Computed values

[DFT (r2SCAN)] Cs4Sn3PbBr12 [No. 229] (remark: doubtful: the cell and its end members may not have kept one structure): ΔE_mix vs. Pm-3m CsPbBr3 and Pm-3m CsSnBr3 = 1.046 meV per atom
[DFT (r2SCAN)] Ni3Al4 [No. 166], substitutional Au on the Ni site (AuNi) (next to 3 Al and 9 Ni), 16.7% Au doping: average DOS within approximately ±0.4 eV of the Fermi level = 0.477 states/eV per atom
[DFT (r2SCAN)] rutile hafnium dioxide, (1 0 0) face, 12.0 Å thick layer: nearest-neighbor distance averaged over all atoms = 2.016 angstrom, extent of the slab's atomic coordinates along the surface normal = 11.57 angstrom, shortest interatomic distance d_min = 1.969 angstrom
[DFT (PBE)] RbCu4S3 [No. 123]: a = 3.941 angstrom, lattice parameter c = 9.541 angstrom; vs experiment: a = 3.928, c = 9.43 Å (KCu4S3 type, single crystal, X-ray diffraction)
[rev-vdW-DF2] ordered Cd0.2Hg0.2Zn0.6S [No. 160]: theoretical Eg = 0.72 eV
[MS2] magnesium telluride [No. 181], (10-10) face, 14.2 Å thick layer (remark: doubtful: it includes the strain energy of another functional's geometry): surface energy σ = 0.42 J/m2
[HSEsol] 2H-tungsten(IV) telluride [No. 194], two-dimensional crystal, N = 3 layers: theoretical minimum direct band gap = 1.504 eV
[DFT (r2SCAN)] ScY2AlO6 [No. 187], (11-20) face, 5.3 Å thick layer: IP = 5.03 eV
[DFT (r2SCAN)] TiZrCN [R3m], neutral Ti vacancy, 28-atom cell: average DOS within approximately ±0.4 eV of the Fermi level = 0.195 states/eV per atom
[PBE+D3(BJ)] ordered VOCl0.5Br0.5 [No. 25], two-dimensional crystal, 1L nanosheet: nearest-neighbor distance averaged over all atoms = 2.109 angstrom, thickness t measured between outermost atomic centres = 5.332 angstrom, a = 3.369 angstrom, unit-cell edge length b = 3.741 angstrom
[DFT (PBEsol)] Fe6Co4NiPt [C2/m] (remark: doubtful: the cell and its end members may not have kept one structure): ΔE_mix vs. Cmmm Fe3Co2Ni and Cmmm Fe3Co2Pt = 12.01 meV per atom
[DFT (r2SCAN)] iron thiochromite [No. 227], neutral Cr vacancy (VCr), 28-atom supercell, referenced to the pure elements (remark: doubtful: it includes the strain energy of another functional's geometry): defect formation energy = 3.12 eV
[PBE+D3(BJ)+SOC] elemental bismuth, (0001) thin film, ca. 8 Å thick, outermost bismuth exchanged for tin: vacuum work function = 4.23 eV
[r2SCAN+rVV10] SnGeSi [No. 156], (11-20) face, 8.3 Å slab, dangling bonds saturated with H: electron affinity χ = 3.36 eV
[DFT (LDA)] HfZrCN [No. 160], substitutional O on the C site (OC), site fraction 1/7: average DOS within approximately ±0.4 eV of the Fermi level = 0.245 states/eV per atom
[DFT (PBEsol)] VGe2Sb [R3m] (remark: without LO-TO splitting): highest Γ-point phonon frequency = 259 cm⁻¹
[DFT (PBEsol)] cotunnite-type strontium dihydride [No. 62]: E_f = -0.59 eV/atom; vs experiment: formation enthalpy -177 kJ/mol, or -0.611 eV/atom (α, PbCl2 type, 298 K)
[DFT (LDA)] KCdSb [No. 129], (1 0 0) face, 11.9 Å thick layer (remark: doubtful: it includes the strain energy of another functional's geometry): surface energy σ = 0.45 J/m2
[r2SCAN+D4] BeTe [F-43m], (110) surface, 9.9 Å film: electron affinity χ = 3.53 eV
[DFT (PBE)] ordered TiNCl0.5Br0.5, neutral Cl antisite on the Br site (ClBr) in a sheet, simulation box of 24 atoms (remark: doubtful): IP = 6.29 eV
[DFT (PBE)] SrZn2Sb2 [No. 164], (11-20) face, 6.8 Å thick layer: IP = 3.80 eV
[PET-MAD-S 1.6 (machine-learned potential)] CsCl-type caesium hydride: volume per atom = 27.9 A^3/atom; vs experiment: CsH (Fm-3m): volume 32.40 Å³/atom (diffraction)
[DFT (PBE)] HfZrCrN3 [No. 156], substitutional vanadium on the Cr site, site fraction 1/6: average DOS within approximately ±0.4 eV of the Fermi level = 0.318 states/eV per atom, total spin magnetic moment of the cell = 0.064 μB, maximum spin magnetic moment on a single atom = 2.001 μB
[DFT (r2SCAN)] ordered Ta0.5Nb0.5N [No. 51], neutral N vacancy (VN) (next to 2 Nb and 4 Ta), 32-atom supercell, referenced to the pure elements (remark: doubtful: it includes the strain energy of another functional's geometry): defect formation energy = 3.17 eV
[HSE06@PBE] Cs2PtH6 [No. 225], (1 1 0) face, 12.5 Å thick layer: IP = 5.91 eV
[PET-OMAD-S (machine-learned potential)] NbWSe4 [No. 187], neutral Se vacancy (VSe) (next to 3 Nb), 24-atom supercell, referenced to the pure elements (remark: doubtful: it includes the strain energy of another functional's geometry): defect formation energy = 2.64 eV
[DFT (PBEsol)] ordered Ge0.8125Si0.1875 [No. 156], substitutional As on the Ge site (AsGe) (site 1 of 13), 2.56% As doping: theoretical HOMO-LUMO gap = 0.000 eV
[DFT (PBEsol)] HfTi3N4 [R-3m], Bi substituting for Hf, 1 in 4: a = 3.063 angstrom, lattice parameter c = 29.86 angstrom, average bond length at the dopant site (6 nearest neighbors) = 2.342 angstrom, change in cell volume per atom = 2.809 %
[PET-OMat-S (machine-learned potential)] NiAl2 [No. 11], (0 1 0) face, 7.0 Å thick layer: surface energy σ = 1.12 J/m2
[PET-OMat-S (machine-learned potential)] ordered Ga0.8Al0.2As [No. 82]: softest optical mode frequency at q = 0 (negative if unstable) = 85.45 cm⁻¹
[vdW-DF-C09] cubic strontium difluoride [No. 225], substitutional Y on the Sr site (YSr), site fraction 1/8 (remark: doubtful): total spin magnetic moment of the cell = 0.111 μB, maximum spin magnetic moment on a single atom = 0.006 μB
[PBE+D3(BJ)] CrB-type calcium monosilicide [No. 63], (0 0 1) face, 3.9 Å thick layer: theoretical Eg = 0.00 eV